First-principles data

PBEsol gives tetragonal BeLiSb (space group P4/nmm, no. 129) a calculated minimum direct energy gap of 0.836 eV.
GLLB-SC predicts that trigonal Cd₂SrAs₂ (space group P-3m1, no. 164) has a calculated minimum direct energy gap of 0.883 eV.
GW (G₀W₀@LDA) predicts that zinc-blende InP (space group F-43m) (-1.5% uniaxial strain along [001]) has a calculated minimum direct energy gap of 1.224 eV. When unstrained InP (F-43m) is measured, the band gap is 1.41 eV (direct).
LAK gives rhombohedral SnCdO₃ (space group R-3, no. 148) (on the lattice of CdTiO3) a calculated minimum direct energy gap of 2.733 eV. Experimentally, unstrained SnCdO3 (ilmenite, R-3) has a band gap of 3.07 eV.
HSEsol gives tetragonal PtS (at 6 GPa) a calculated minimum direct energy gap of 1.795 eV. In experiments on PtS (P42/mmc) at ambient pressure, the optical gap is 0.8 eV (298 K).
HSE06@PBE predicts that trigonal ZrSiC₂ (space group P3m1, no. 156) has a calculated minimum direct energy gap of 1.578 eV.
GW (G₀W₀@PBEsol) gives rutile-type SiO₂ (at 2 GPa) a calculated minimum direct energy gap of 8.374 eV. Experiment gives SiO2 (P42/mnm) at ambient pressure an optical gap of 8.75 eV (single crystal, 290 K, optical absorption threshold).
HSE06 predicts that HfPtSi (space group F-43m) has a calculated minimum direct energy gap of 2.841 eV.
HSEsol predicts that orthorhombic SiS2 (space group Ibam) (+2.4% uniaxial strain along [100]) has a calculated minimum direct energy gap of 4.062 eV.
HSE06 gives cubic PtTiSi (space group F-43m, no. 216) a calculated minimum direct energy gap of 2.727 eV.
HSE06 gives rhombohedral Al4C3 (space group R-3m) (+1.6% uniaxial strain along [0001]) a calculated minimum direct energy gap of 2.943 eV.
PBE predicts that trigonal ZnBeS₂ (space group P3m1, no. 156) (+3% biaxial strain in the (0001) plane) has a calculated minimum direct energy gap of 3.027 eV.
HSE03 gives trigonal ordered CdS₀.₅Se₀.₅ (space group P3m1, no. 156) a calculated minimum direct energy gap of 1.572 eV.
GW (G₀W₀@PBE) gives 2H-Si₀.₅Ge₀.₅ a calculated minimum direct energy gap of 1.087 eV.
mBJ predicts that rhombohedral KN₃ (space group R-3m, no. 166) has a calculated minimum direct energy gap of 5.976 eV.
GLLB-SC predicts that trigonal Hf₂N₂S (space group P-3m1, no. 164) (at 3 GPa) has a calculated minimum direct energy gap of 3.079 eV.
r²SCAN predicts that calcite CaCO₃ (space group R-3c, no. 167) has a calculated minimum direct energy gap of 5.800 eV.
PBE0@PBE predicts that double perovskite BiNaCs₂Cl₆ (on the lattice of Cs2AgBiCl6) has a calculated minimum direct energy gap of 5.604 eV.
GW (G₀W₀@PBE) predicts that cubic MgO (space group Fm-3m, no. 225) (-1.5% biaxial strain in the (001) plane, other dimensions held) has a calculated minimum direct energy gap of 7.502 eV. When unstrained MgO (Fm-3m) is measured, the band gap is 7.7 eV (approximate).
GW (G₀W₀@PBEsol) gives antifluorite Rb2S (space group Fm-3m) a calculated minimum direct energy gap of 4.029 eV.
GW (G₀W₀@PBE) predicts that brucite MgH2O2 (space group P-3m1) has a calculated minimum direct energy gap of 7.616 eV.
GW (G₀W₀@LDA) predicts that tetragonal BiMgK (space group P4/nmm, no. 129) has a calculated minimum direct energy gap of 0.753 eV. Experimentally, it has a band gap of 0.02 eV (single crystal, 5.2 K, scanning tunnelling spectroscopy).
HSE06@PBE predicts that rock salt CaO has a calculated minimum direct energy gap of 6.019 eV. Experiment gives it a smallest direct gap of 6.88 eV (NaCl structure, 2 K, at X).
RPBE gives spinel MoNa₂O₄ a calculated minimum direct energy gap of 4.350 eV. In experiments on MoNa2O4 (Fd-3m), the optical gap is 4.57 eV (absorption edge from [F(R)hv]^2 plot, UV-Vis diffuse reflectance).